At the DFT-PBEsol level, beta-Ti3Au in Pm-3n shows an a of 5.040 angstrom. When it is measured, a = 5.089 Å (A15).
According to r²SCANh, zinc-blende ZnSe has a stiffness matrix element C33 of 91.2 GPa, a stiffness matrix element C44 of 41.9 GPa and a stiffness matrix element C66 of 41.9 GPa. As measured, it has a C44 of 40.6 GPa (298 K).
According to PBE0, orthorhombic LaGaO3 in Pnma has a static εr of 25.9. In the lab, it shows a static permittivity of 27 (by microwave measurement, on a polycrystal).
According to DFT (LDA), Ti3AlC2 (titanium aluminium carbide 312) in P6_3/mmc (remark: without LO-TO splitting) has a highest optical phonon frequency at Γ of 685 cm-1. In the lab, it shows a highest zone-centre phonon of 658 cm⁻¹ (Raman scattering).
According to BLYP, rock-salt strontium monoxide in Fm-3m has a high-frequency dielectric constant of 3.66. When it is measured, the electronic permittivity is 3.31 (square of refractive index).
According to vdW-DF3-opt2, In in I4/mmm has an a of 3.194 angstrom and a c-axis lattice parameter of 5.221 angstrom. In the lab, In (I4/mmm) shows a = 3.25, c = 4.95 Å (tetragonal, 298 K).
At the r²SCAN+D4 level, Mn3Si (trimanganese silicide) in Fm-3m shows a formation energy per atom of -0.24 eV/atom. As measured, it has a formation enthalpy of -114 kJ/mol (298 K).
At the DFT-PBE level, alpha-Al2O3 in R-3c shows a bulk modulus B of 230 GPa. In the lab, Al2O3 (R-3c) shows a bulk modulus of 253 GPa (corundum, isothermal, ruby, powder XRD).
At the HSE06+D3 level, cubic silicon diphosphate in Pa-3 shows a calculated minimum vertical gap between the valence and conduction bands of 8.11 eV.
According to revPBE, double perovskite cesium sodium iron chloride has an a of 10.798 angstrom. Measurements on it find a = 10.278 Å (30 K, neutron powder diffraction).
At the r²SCANh level, CoSb2O6 (cobalt(II) antimonate) in P4_2/mnm (remark: in its own antiferromagnetic order) shows a magnetic moment per atom of 0.00 μ_B/atom.
According to RPBE, beta-Bi2Mo2O9 has a mean atomic volume of 16.8 Å^3/atom. Experimentally, Bi2Mo2O9 (P21/c) has a volume of 14.81 Å³/atom (diffraction).
At the r²SCAN, at 300 K with vibrations level, calcium magnesium orthosilicate olivine shows a mean atomic volume of 12.3 Å^3/atom. In the lab, it shows a volume of 12.24 Å³/atom (diffraction).
At the G0W0 from r²SCAN level, Cs2Ag2TiS4 in P4_2/mcm (based on the r²SCAN-rVV10 crystal structure) shows a calculated band gap of 2.91 eV. Measurements on it find a band gap of 2.44 eV (optical absorption).
According to revPBE, Mn3B4 in Immm has a Mn spin moment of 1.76 μ_B. In experiments on it, the ordered moment is 0.44 μB (powder, for Mn, Mn at 4(g) site, neutron diffraction).
According to vdW-DF3-opt2, C15 LaPt2 in Fd-3m has an a of 7.802 angstrom. Experiment gives LaPt2 (Fd-3m) a = 7.776 Å (C15).
According to r²SCANh, chalcopyrite zinc germanium diphosphide in I-42d has a formation energy per atom of -0.30 eV/atom. In experiments on ZnGeP2 (I-42d), the formation enthalpy is -96.7 kJ/mol, or -0.251 eV/atom.
According to DFT-HSE06, AuCl3 in P21/c has a calculated minimum vertical gap between the valence and conduction bands of 2.85 eV.
According to DFT-HSE06, Cs2CdGe3Se8 in P2_12_12_1 (based on the r²SCAN-rVV10 crystal structure) has a calculated band gap of 2.40 eV. In the lab, it shows a band gap of 2.49 eV (orthorhombic).
At the B3LYP level, CsLu7S11 in Cmce shows an a of 15.607 angstrom, a cell parameter along the b axis of 13.587 angstrom and a c-axis lattice parameter of 19.090 angstrom. Measurements on CsLu7S11 (Cmce) find a = 15.228, b = 13.357, c = 18.777 Å (293 K, diffraction, on the paper's own axes).
According to PBE+D3, monoclinic bismuth manganese trioxide in C2/c has a formation energy per atom of -1.48 eV/atom.
At the DFT-PBE level, cubic strontium difluoride shows a zone-center TO phonon frequency of 195 cm-1. Experimentally, SrF2 (Fm-3m) has a zone-centre TO phonon of 217 cm⁻¹ (fluorite, infrared-active F1u mode).
According to vdW-DF-cx, LuNi2B2C (lutetium nickel borocarbide) in I4/mmm has a bulk modulus B of 202 GPa.
At the DFT-HSE06 level, rutile tin(IV) oxide in P4_2/mnm (remark: without LO-TO splitting) shows a highest optical phonon frequency at Γ of 776 cm-1. When it is measured, the highest zone-centre phonon is 782 cm⁻¹ (rutile, single crystal, B2g, Raman active).
According to HSE06+D3, Cs2SnI6 in Fm-3m has a calculated minimum vertical gap between the valence and conduction bands of 0.77 eV.
According to HSE06+D3, K2B4O7 (dipotassium tetraborate) in P-1 has a mean atomic volume of 11.7 Å^3/atom. Experimentally, it has a volume of 11.92 Å³/atom (diffraction).
According to AM05, dwornikite (NiSO4·H2O) has a mean atomic volume of 9.6 Å^3/atom. Experimentally, it has a volume of 9.50 Å³/atom (diffraction).
According to PBE0, VCl3 (vanadium trichloride) in R-3 has a calculated band gap of 3.35 eV. When VCl3 (R-3) is measured, the band gap is 2.08 eV (film, 1 layer, 4.3 K, scanning tunnelling spectroscopy).
At the LAK level, NaCl-type thulium monoarsenide shows a formation energy per atom of -1.58 eV/atom. Experimentally, TmAs (Fm-3m) has a formation enthalpy of -72.8 kcal/mol (NaCl structure).
According to r²SCANh, Bi4O3(BO3)2 in P21/c has a calculated minimum vertical gap between the valence and conduction bands of 3.99 eV. As measured, Bi4O3(BO3)2 (P21/c) has a band gap of 3.02 eV.
According to BEEF-vdW, CsTbCdSe3 in Cmcm has a formation energy per atom of -1.39 eV/atom.
According to vdW-DF-cx, rock-salt europium sulphide (remark: the same as its TO mode, since it is a metal in this method) has a longitudinal optical phonon frequency at the Γ point of 221 cm-1. In the lab, EuS (Fm-3m) shows a zone-centre LO phonon of 278 cm⁻¹ (cubic, 2 K, IR measurement).